Calculated properties

Q: What does PBEsol give for a silicon substitutional on aluminum (Si_{Al}) (4-fold site) in theta-aluminum oxide (dopant: Si, 12.5%)?
A: The lattice parameter a is 11.84 angstrom, the cell parameter along the b axis is 2.901 angstrom, the c is 5.743 angstrom, the average distance from the dopant site to its 4 nearest neighbors is 1.728 angstrom and the volume change per atom is 1.055 %.

Q: What does PBEsol give for Sr [Im-3m]?
A: The V/N is 50.9 Å³ per atom.
Measurements on Sr (Fm-3m) find a volume of 56.32 Å³/atom (diffraction).

Task: estimate the LDA result for SrAg₂Sn₂ [#139].
Answer: V/N 23.9 Å³ per atom
As measured, it has a volume of 25.58 Å³/atom (diffraction).

Q: What does PBEsol give for a 2D sheet of TaZrS₄ [#10] (thickness of 2 layers)?
A: The calculated E_gap is 0.00 eV.

Q: What does PET-MAD-S 1.6 (machine-learned potential) give for the B20 nickel monosilicide(0 0 1) surface [#198] (t_film = 6.7 Å)?
A: The surface energy per unit area is 0.99 J m-2.

Q: What does LDA give for a 2D sheet of GeBiSbTe₄ [#8] (layer number N = 1) (remark: doubtful: it includes the strain energy of another functional's geometry)?
A: The ΔHf is -0.08 eV per atom.

Q: What does r2SCAN give for B substituting for C (next to 4 V and 2 W) in WVC2 [Pmm2] (12.5% B)?
A: The DOS within ~0.4 eV of EF is 0.713 states/eV per atom.

Task: estimate the WC result for a 2D sheet of ZrSn₂Se₆.
Answer: VBM depth below vacuum 5.92 eV

Q: What does r2SCAN give for the (11-20) surface of Al2PAs [P3m1] (5.9 Å film)?
A: The VBM depth below vacuum is 5.81 eV.

Q: What does r2SCAN give for neutral oxygen in an interstitial position (Oᵢ) in BaFe₂Al₉ [#191] (24-atom cell, chemical potentials of the pure elements) (remark: doubtful)?
A: The energy of formation is -1.41 eV.

Task: estimate the MACE-MPA-0 (machine-learned potential) result for Rh₃Ni₂ [#12].
Answer: G_Hill 107.0 GPa and VRH-averaged elastic modulus E 279.2 GPa

Task: estimate the PBEsol result for CoNiSi₂ [#31].
Answer: DOS within ~0.2 eV of EF 0.338 states/eV per atom

Task: estimate the HSE06 result for Cd₃SSeTe [#44].
Answer: calculated lowest direct bandgap 1.305 eV

Task: estimate the PBE result for a zinc substitutional on aluminum (Zn_{Al}) (next to 9 Al and 3 Mo) in MoAl₅ [#2] (on 1 of 30 sublattice sites).
Answer: ΔE_sub 0.18 eV

Q: What does HSE06@PBE give for AlIn₃BP₅ [#8]?
A: The calculated E_gap is 1.16 eV.

Task: estimate the LDA result for Ta substituting for Ir in IrO2 [P42/mnm] (1 in 8) (remark: doubtful: it includes the strain energy of another functional's geometry).
Answer: ΔE_sub -5.81 eV

Q: What does PBEsol give for Ir₂Pd [#139] (with -0.8% equibiaxial strain applied parallel to (001)) (remark: doubtful: the average over energy may be far from the value at the Fermi level itself, and can even change the other way)?
A: The DOS within ~0.4 eV of EF is 1.179 states/eV per atom.

Q: What does HSE03 give for a neutral vacant selenium site (Va_{Se}) (site 2 of 3) in WMoSSe₃ [#156] (supercell size: 24 atoms)?
A: The calculated widest DOS gap near the Fermi level EF is 0.643 eV and the calculated energy gap between occupied and unoccupied states is 0.643 eV.

Task: estimate the r2SCAN result for the AgCu(112̄0) surface [#166] (t_film = 8.3 Å).
Answer: mean distance to the closest neighbouring atom 2.590 angstrom, z_max − z_min of the slab's atomic positions 7.051 angstrom and min. internuclear distance 2.491 angstrom

Task: estimate the HSE06@PBE result for the magnesium germanium nitride(112̄0) surface [#156] (t_film = 6.5 Å).
Answer: calculated lowest direct bandgap 2.148 eV
Experiment gives MgGeN2 (Pna21) a band gap of 4.28 eV (film, optical transmittance).

Q: What does r2SCAN+D3(BJ) give for H5As2PO10 [P-1]?
A: The average distance from P to its 4 nearest neighbors is 1.685 angstrom.

Q: What does rev-vdW-DF2 give for cubic zirconium monocarbide?
A: The DOS within ~0.4 eV of EF is 0.163 states/eV per atom.

Q: What does PBE give for a neutral palladium antisite on the nickel site (Pd_{Ni}) in PdNi₂ [#164] (supercell size: 27 atoms)?
A: The avg. 1NN radial relaxation around the defect (+ outward, − inward) is 0.043 angstrom and the max. displacement of host atoms is 0.084 angstrom.

Q: What does PET-OMAD-S (machine-learned potential) give for the AuCu₂Sn(0 0 1) surface [#63] (t_film = 8.8 Å)?
A: The surface energy per unit area is 0.92 J m-2.

Task: estimate the PET-OMat-S+D3(BJ) (machine-learned potential) result for a 2D sheet of HfZr₂SnS₈ [#8] (thickness of 2 layers).
Answer: cleaving energy 0.40 J m-2

Task: estimate the PBEsol result for the TiNbC(112̄0) surface [#156] (t_film = 7.6 Å).
Answer: E_vac − EF 3.34 eV

Task: estimate the LDA result for a neutral vacant zinc site (Va_{Zn}) (site 3 of 3) in Cd₃Zn₃S₅Se [#156] (supercell size: 36 atoms) (remark: doubtful: the moment doesn't fit the electron count, so bands are partly filled on this k-mesh).
Answer: total magnetic moment per cell 1.548 μ_B and largest single-site spin moment (m_max) 0.259 μ_B

Task: estimate the HSE06 result for a (001) film of RbBr (about 10 Å thick, with Ag for the outermost Rb).
Answer: CBM depth below vacuum 4.90 eV

Task: estimate the HSE06@PBE result for GeSiO₄ [#4].
Answer: calculated E_gap 5.88 eV

Q: What does PBEsol give for the (110) surface of β-Y2Si2O7 [C2/m] (5.4 Å film)?
A: The VBM depth below vacuum is 6.12 eV.

Q: What does PBE give for the NbW₂Mo₃(0 1 0) surface [#38] (t_film = 9.0 Å)?
A: The DOS within ~0.2 eV of EF is 0.764 states/eV per atom.

Task: estimate the LDA result for monoclinic zirconium dioxide [#14].
Answer: lattice parameter a 5.087 angstrom, cell parameter along the b axis 5.185 angstrom and c 5.241 angstrom
Experimentally, it has a = 5.148, b = 5.203, c = 5.316 Å (on the paper's own axes).